Formula; Space group; Method; Volume [Å³/atom]; experimental value
sodium indium sulfide NaInS2; R-3m; r2SCANh; 20.8; volume 20.76 Å³/atom (diffraction)
platinum boride PtB3; I4/mmm; PBE; 10.3; -
calcium germanide Ca5Ge; I4/mcm; PBE; 35.2; -
potassium mercury arsenide KHgAs; P6_3/mmc; r2SCAN+rVV10; 29.0; volume 29.24 Å³/atom (diffraction)
akimotoite (MgSiO3); R-3; HSE06; 8.7; volume 8.75 Å³/atom (diffraction)
tetragonal BiOCl; P4/nmm; rev-vdW-DF2; 18.9; volume 18.59 Å³/atom (diffraction)
Ba2CuF6; Cmce; r²SCAN; 15.2; volume 15.09 Å³/atom (diffraction)
Ca-La-Pb compound Ca3La2Pb3; P6_3/mcm; PBE; 35.3; -
potassium zinc iodide KZn2I5; C2; r²SCAN; 43.5; -
SrAl2S4 (strontium thioaluminate); Fdd2; r²SCAN; 23.6; -
Co5Ga4Ge3; R-3m; r²SCAN; 12.9; -
yttrium iron oxide Y4Fe3O12; P-1; r2SCAN+U; 11.6; -
scandium iron carbide ScFeC; P4_2/mmc; r²SCAN; 13.5; -
Sr4Ni11O25; P-1; r2SCAN+rVV10; 11.3; -
Hg2NiWO6; R3; r²SCAN; 14.3; -
1T-niobium(IV) telluride; -; r2SCAN+rVV10; 27.1; NbTe2 (C2/m): volume 26.20 Å³/atom (diffraction)